Calculated properties

| compound | space group | theory | unscreened plasma energy of free electrons [eV] | lowest plasmon [eV] | sunlight absorbed by an opaque piece [%] | daylight through a 10 nm film [%] | mean interband ε2 from 800 to 2500 nm | expt. |
|---|---|---|---|---|---|---|---|---|
| EuB6 | Pm-3m | r²SCAN | 1.83 | 17.92 | 70 | 70 | 12 | plasma energy = 0.606 eV (single crystal, 6 K, optical reflectivity) |